formula, space group, experimental value, method, remark, result
ScGa(BO₃)₂, R3̄, -, DFT-HSE06, -, average volume per atom 9.3 Å³ per atom
Nb3B4, Immm, -, DFT-r2SCAN, -, "majority-minus-minority spin polarisation of the current 0.00 %; lowest intraband plasma frequency over all polarization directions 5.27 eV; maximum directional plasma frequency ωp,max 6.26 eV; ρλ product 10.9 10⁻¹⁶ Ω m²; resistivity–mean free path product along the most favorable axis 8.9 10⁻¹⁶ Ω m²; resistivity–mean free path product along the least favorable axis 13.0 10⁻¹⁶ Ω m²"
Cr3Te4, C2/m, "ordered moment 2.68 μB (monoclinic, single crystal, for Cr, 3 K, field-dependent magnetization M(H)), saturation moment per atom 0.986 μB (monoclinic)", DFT-r2SCAN, -, maximum local magnetic moment 3.57 Bohr magnetons; saturation magnetization 0.66 T; absolute spin polarisation at the Fermi level 99 %; E(lowest non-FM order) − E(FM) 30 meV per magnetic atom
Fe₃Ga₄, C2/m, "net moment 0.643 μB/atom (at a low temperature, from the saturation magnetisation, on a single crystal)", DFT-r2SCAN, -, net magnetization 0.00 μB/atom
Y₃Th, P6₃/mmc, -, DFT-r2SCAN, the magnetic order is undecided, maximum local magnetic moment 0.26 Bohr magnetons; saturation magnetization 0.10 T; absolute spin polarisation at the Fermi level 4 %; E(lowest non-FM order) − E(FM) 1 meV per magnetic atom
pyrite-type palladium dinitride, Pa3̄, -, "r2SCAN, with independent particles", -, k_film(193 nm) 0.72; 193 nm refractive index (RI) of the film 0.53
Zr₃SnO₈, Fmm2, -, r2SCAN+rVV10, -, net magnetization 0.00 μB/atom
ordered Ge₀.₁₈₇₅Si₀.₈₁₂₅ (100) surface, P1, -, DFT-r2SCAN, may be polar, surface formation energy 1.58 J/m²
calcium-ferrite-type CaGa₂O₄ (100) surface, Pnma, -, r2SCAN+rVV10, -, surface formation energy 1.55 J/m²
Gd₂CCl, P6₃/mmc, -, DFT-r2SCAN, -, average volume per atom 20.3 Å³ per atom
In₃GeO₆, R3̄, -, DFT-r2SCAN, -, K0 160 GPa
Ag₃Te₂, C2/m, -, DFT-HSE06, -, calculated E_gap 0.20 eV
SrMg₂P₂, P3̄m1, -, DFT-r2SCAN, -, G-modulus 45 GPa; Young modulus 107 GPa
Hf₄BN₃, R3̄m, -, DFT-r2SCAN, -, volumetric mass density 13.08 g cm⁻³; energy above the lowest-energy combination of other phases 74 meV atom⁻¹; cohesive energy 7.40 eV per atom; DOS(EF) 0.22 per eV per atom
Mg₃TaIr₄, P4/mmm, -, DFT-r2SCAN, -, frequency of the highest optical mode at q = 0 neglecting LO–TO splitting 368 cm^-1; wavenumber of the softest optical phonon 104 cm^-1; RMS phonon frequency 226 cm^-1
Ga₄GeAs₂Se, I4̄2m, -, "AMSET without the carriers' screening of phonons (r2SCAN's bands fitted to HSE06's, with spin-orbit coupling)", -, "μp at 600 K from AMSET 71 cm2/V·s; peak thermoelectric power factor (PF) for holes calculated with AMSET at 600 K 41.1 μW/(cm K²); AMSET-predicted Seebeck coefficient α at nh = 10¹⁹ cm⁻³ and T = 600 K 393 μV/K; dimensionless figure of merit at 600 K, optimized over hole concentration, for an assumed phonon thermal conductivity 1.04; μh (AMSET, 600 K, second-best axis) 69 cm2/V·s; polar optical phonon scattering rate of holes in the pure crystal at 600 K 41.9 per ps"
Ruddlesden-Popper Ba₃Zr₂S₇, I4/mmm, -, r2SCAN+rVV10, -, volumetric mass density 4.26 g cm⁻³; energy above the lowest-energy combination of other phases 7 meV atom⁻¹; cohesive energy 5.55 eV per atom
KMgAsO4, R-3, -, Boltzmann equation in r2SCAN, -, "proportion of κL due to wave-like phonon tunnelling at 300 K (Boltzmann equation, r2SCAN) 6.67 %; anisotropy factor κ_lat(max)/κ_lat(min) at T = 300 K from the BTE with the r2SCAN meta-GGA 2.10; r2SCAN BTE phonon thermal conductivity κph in the direction of poorest heat conduction at 300 K 2.45 W/(m K); average frequency-normalised phonon linewidth at 300 K (Boltzmann transport, r2SCAN) 2.00 %; isotropic average of the lattice thermal conductivity tensor at 300 K (Boltzmann transport, r2SCAN meta-GGA) 4.24 W/(m K); isotropically averaged lattice contribution to the thermal conductivity for a crystallite size of 20 nm at 300 K (DFT, r2SCAN) 1.86 W/(m K)"
GdMgSn, I4/mmm, -, "Meep, on r2SCAN", -, ER of the wire-grid polarizer (WGP) at 365 nm 30.6 dB; wire-grid transmittance T at λ = 365 nm 65 %
PmMg (210) surface, Pm3̄m, -, DFT-r2SCAN, -, surface formation energy 1.02 J/m²
LiSrP, P63/mmc, -, DFT-r2SCAN, -, net magnetization 0.00 μB/atom
InPS4, I-4, "band gap 3.44 eV, density 3.16 g/cm³ (tetragonal)", B3LYP, -, "calculated smallest direct band-gap energy Eg,dir 3.85 eV; calculated E_gap with SO coupling 3.72 eV; volumetric mass density 2.77 g cm⁻³; energy above the lowest-energy combination of other phases -30 meV atom⁻¹"
Ti₂NbBi (211) surface, P4₂/mmc, -, DFT (LDA), -, electron work function 3.92 eV
Zr₂AsS, R3m, -, DFT-r2SCAN, -, G-modulus 57 GPa; Young modulus 149 GPa